Compound; Space group; Functional; Remark; Net magnetic moment [μB/atom]; experiment
ZrGe7; Pmma; r2SCAN; -; 0.00; -
GaTi3O6; P1; r2SCAN+U; the magnetic order is undecided; 0.10; -
Ti2ON2; C2/m; r2SCANh; -; 0.00; -
FeNi3; P63/mmc; r2SCAN; -; 1.31; FeNi3 (Pm-3m): saturation moment per atom = 1.183 μB (magnetic induction)